{"formula": "zinc nitride", "sg": "Fmmm", "xc": "PET-MAD-S 1.6 (machine-learned potential)", "mean atomic volume [Å3/atom]": 12}
{"formula": "AgBiSn", "sg": "Fddd", "case": "with the lattice vectors of AuSnBi", "xc": "PBEsol", "avg. NN distance r_NN [Å]": 2.954, "⟨d_NN⟩ (Ag site, 10-fold coordination) [Å]": 3.016}
{"formula": "C6H18AlCl3N2", "sg": "Pnma", "case": "-1% uniaxial strain along [100]", "xc": "rVV10", "calculated E_g (direct) [eV]": 5.736}
{"formula": "Co4Mn2Pt3", "sg": "C2/m", "xc": "PBEsol", "d_min(Pt–first shell) [Å]": 2.565, "maximum first-shell bond length around platinum [Å]": 2.701}
{"formula": "LaMnRuSi2", "sg": "F222", "xc": "PBEsol", "formation energy per atom [eV/atom]": -0.7}
{"formula": "C8Si3Sn3", "sg": "R3m", "xc": "MACE-MPA-0 (machine-learned potential)", "formation energy per atom [eV/atom]": 0.6}
{"formula": "O2S3Sr2Y2", "sg": "C2/m", "xc": "r²SCAN", "remark": "doubtful", "effective mass of electrons [m0]": 0.75}
{"formula": "Ca2BiInS5", "sg": "Cmc21", "xc": "PBEsol", "effective mass of electrons [m0]": 0.27}
{"formula": "HfN7Nb5V", "sg": "I4mm", "xc": "MACE-MPA-0 (machine-learned potential)", "arithmetic mean of the Voigt and Reuss shear moduli [GPa]": 99.10, "Hill Young's modulus E_H [GPa]": 267.2, "stiffness matrix element C11 [GPa]": 443.2, "stiffness matrix element C12 [GPa]": 289.9, "stiffness matrix element C13 [GPa]": 186.1, "stiffness matrix element C33 [GPa]": 445.6}
{"formula": "lanthanum antimonide", "sg": "P4/mmm", "case": "with the lattice vectors of PuSb", "xc": "r²SCAN", "remark": "without LO-TO splitting", "highest Γ-point phonon frequency [1/cm]": 159}
{"formula": "CrHf2MnZr2", "sg": "Cmcm", "xc": "LDA", "remark": "doubtful: it includes the strain energy of another functional's geometry", "formation energy per atom [eV/atom]": 0.0}
{"formula": "Pt2In3", "sg": "P-3m1", "case": "-4.5% uniaxial strain along [0001], other dimensions held", "xc": "WC", "density of states within about 0.2 eV of the Fermi energy [states/eV per atom]": 0.233}
{"formula": "pseudobrookite-type aluminum titanate", "xc": "PBEsol", "bulk modulus B_0 [GPa]": 194}
{"formula": "K2PdSe2", "sg": "Cmc2_1", "case": "with the lattice vectors of K2PdS2", "xc": "HSE06", "calculated E_g (direct) [eV]": 2.465, "median optical excitation energy [eV]": 5.744}
{"formula": "AgBiCuK4Sb", "sg": "Cm", "xc": "r²SCAN", "d_min(Ag–first shell) [Å]": 2.691, "maximum first-shell bond length around silver [Å]": 3.291}
{"formula": "Ta2V3W", "sg": "R-3m", "case": "(11-20) biaxial strain, ε = +1%", "xc": "r²SCAN", "calculated band gap [eV]": 0.0}
{"formula": "Au2MgSe4Si", "sg": "I-42m", "xc": "PET-OMat-S (machine-learned potential)", "formation energy per atom [eV/atom]": -0.4}
{"formula": "Ag2Cl6LuNa", "sg": "R3", "case": "external pressure of 6 GPa", "xc": "PBEsol", "arithmetic mean of the Voigt and Reuss shear moduli [GPa]": 2.75, "Hill Young's modulus E_H [GPa]": 8.14, "stiffness matrix element C11 [GPa]": 64.29, "stiffness matrix element C12 [GPa]": 52.68, "stiffness matrix element C13 [GPa]": 61.69}
{"formula": "Pt4TaV3", "sg": "Pmm2", "xc": "rSCAN", "calculated band gap [eV]": 0.0}
{"formula": "C12H12N2Te2", "sg": "P-1", "xc": "PET-OMat-S+D3(BJ) (machine-learned potential)", "mean atomic volume [Å3/atom]": 11, "observed": "volume = 11.63 Å³/atom (93 K, diffraction)"}
{"formula": "B-tantalum pentoxide", "xc": "evGW@r²SCAN", "calculated E_g (direct) [eV]": 5.522, "observed": "Ta2O5 (Amm2): band gap = 4.0 eV (powder, diffuse reflectance)"}
{"formula": "BiLiO6Sc2", "sg": "R3", "case": "R3 ordering, 25% unlike pairs", "xc": "PBE0", "remark": "doubtful: it includes the strain energy of another functional's geometry", "energy per atom referenced to the R3-ordered phase with 100% unlike pairs [meV/atom]": -13.16}
{"formula": "Al3Co4Ti", "sg": "I4/mmm", "xc": "SevenNet-l3i5 (machine-learned potential)", "formation energy per atom [eV/atom]": -0.6}
{"formula": "GePb4STe4", "sg": "I4mm", "xc": "HSE06", "calculated band gap [eV]": 1.0}